First-principles data

When FeCo2Mg4 (I4/mmm) (on the lattice of FeCo2Al4) is calculated with MACE-MPA-0 (machine-learned potential) (remark: without LO-TO splitting), the highest Γ-point phonon frequency is 464 cm-1.
When tetragonal BaSrMg2 (P4/mmm, tetragonal) is calculated with HSE, the theoretical bandgap energy is 0.00 eV.
We ran OFR2 on tetragonal LiCuGa2Se4 (I-42m, tetragonal) and found that its average volume per atom is 21.8 Å³ per atom.
We ran PBEsol+U on tetragonal Cu2AlGaTe4 (I-4, tetragonal) and found that its theoretical Eg^dir is 0.892 eV. Experiment gives Cu2AlGaTe4 (alloy, I-42d) a band gap of 1.42 eV (nanostructure).